Simulation summary

rhombohedral YGaO3 in R32, No. 155 by r2SCAN -> volume 12.0 Å3/atom
trigonal Hf2TiS4Se2 in P3m1, No. 156 by HSE06+D3(BJ) -> volume 21.0 Å3/atom
MgHg4S4Se in R3m, +1.6% biaxial strain in the (0001) plane by PBEsol -> volume 25.9 Å3/atom
hexagonal LuCuSn in P63/mmc, No. 194 by HSE12s+SOC -> volume 21.1 Å3/atom
orthorhombic Rh6GaSn in Cmmm, No. 65 by r2SCAN -> volume 14.5 Å3/atom
rhombohedral ordered Ga0.25Al0.75N in R-3m, No. 166, biaxially strained by -1% in the (0001) plane by PET-MAD-S 1.6 (machine-learned potential) -> volume 8.4 Å3/atom
orthorhombic Zr3NbC4 in Cmmm, No. 65 by optB88-vdW -> volume 12.6 Å3/atom
ilmenite-type SnTiO3 in R-3 by HSE06 -> volume 16.5 Å3/atom
monoclinic Nb6Cr in C2/m, No. 12 by GFN1-xTB (tight binding) -> volume 17.5 Å3/atom
cubic Lu4NO3 in Pm-3m, No. 221 by TPSS (remark: doubtful: the cell may not be fully relaxed) -> volume 12.0 Å3/atom
B2 MgLa in Pm-3m by HISS -> volume 32.0 Å3/atom; vs measured: volume = 31.17 Å³/atom (diffraction)
rhombohedral ordered GaSe0.5S0.5 in R3m, No. 160, -1% [1-100] uniaxial strain by SevenNet-l3i5+D3(BJ) (machine-learned potential) -> volume 22.9 Å3/atom
antifluorite lithium oxide by r2SCAN -> volume 8.0 Å3/atom; vs measured: volume = 8.19 Å³/atom (diffraction)
monoclinic MgScPt in P21/m, No. 11 by HSE06 -> volume 18.7 Å3/atom
P2Se3 in P-3m1 by LDA -> volume 19.9 Å3/atom
trigonal boron monoselenide in P-3m1, No. 164 by r2SCAN+D3(BJ) -> volume 16.2 Å3/atom
Ga4TeS3 in P3m1 by vdW-DF2 -> volume 26.9 Å3/atom
cubic Sc6Al2CO in Fm-3m, No. 225 by r2SCAN -> volume 17.4 Å3/atom
monoclinic LaAu2Sn2 in P21/m, No. 11 by PBEsol -> volume 23.9 Å3/atom
orthorhombic HfTi2WN4 in Pmm2, No. 25 by SevenNet-0 (machine-learned potential) -> volume 10.2 Å3/atom
2H delafossite silver aluminate, biaxially strained by +1% in the (0001) plane by r2SCAN -> volume 11.2 Å3/atom; vs measured: unstrained AgAlO2 (P63/mmc): volume = 11.09 Å³/atom (diffraction)
rhombohedral GdKO2 in R-3m, No. 166 by HSE12s -> volume 19.4 Å3/atom
Ga5P4As in Imm2 by GFN1-xTB (tight binding) -> volume 22.8 Å3/atom
KNbO2 in R3m by vdW-DF3-opt2 -> volume 12.6 Å3/atom
orthorhombic Ta4Nb4MnFe in Cmmm, No. 65 by PBEsol (remark: doubtful: it relaxed to a cell whose proportions differ from the given one's by over 8%) -> volume 16.0 Å3/atom
Mg4CuAl in I422 by PBEsol -> volume 19.2 Å3/atom
trigonal PdAgNiSn2 in P3m1, No. 156 by rMS-RPBEl -> volume 18.3 Å3/atom
orthorhombic Mg3ScS4 in Cmmm, No. 65 by vdW-DF-C09 -> volume 17.7 Å3/atom
rhombohedral SrCaNCl in R3m, No. 160 by BLYP+D3(BJ) -> volume 20.4 Å3/atom
YLiSTe in R-3m by r2SCAN -> volume 25.1 Å3/atom
monoclinic HgTlGaSnBr4 in Cm, No. 8 by HSE06 -> volume 34.5 Å3/atom
Sc2SiGeO7 in Cm, -1.5% biaxial strain in the (001) plane by PET-OMat-S (machine-learned potential) -> volume 12.2 Å3/atom